Calculated properties

Formula	Symmetry	System	measured	Method	Remark	Result
K2PdS2	-	(100) film, about 9 Å thick	-	DFT (r2SCAN)	-	work function 2.66 eV
Hf2 N6 Nb1 Sc3	C2/m	(0 1 0) surface plane, d_slab = 14.1 Å	-	DFT (PBEsol)	-	work function 2.89 eV
La1 Rh4 Sn6	I4̄2m	-	-	PET-OMat-S (machine-learned potential)	-	min. optical phonon freq. at Γ (imag. as negative) 55.66 cm⁻¹
GeSe	Imm2	(100) surface, 11.3 Å film	GeSe (orthorhombic layered, Pnma): ionisation energy = 5.12 eV ((100) face, UPS)	DFT (r2SCAN)	-	valence band maximum below the vacuum level 5.30 eV
BaRh6Si4	P-6m2	Ge substituting for Si (9-fold site), 1 in 12	-	BEEF-vdW	doubtful: it includes the strain energy of another functional's geometry	substitutional energy 0.92 eV
Al1 Pd1 Pt2	Fmmm	Ge atom occupying an Al lattice site, sublattice concentration 1/8	-	hybrid DFT (HSE06)	-	D(E) averaged from about 0.4 eV below to about 0.4 eV above EF 0.390 states/eV per atom
Au1 C2 Na1	P4/mmm	-	-	SOGGA	-	volume 17.7 Å³/atom
Nb1 O4 V1	C2/c	(1 1 0) surface plane, d_slab = 8.8 Å	-	r2SCAN+D3(BJ)-ATM	-	net spin moment 0.33 μ_B/atom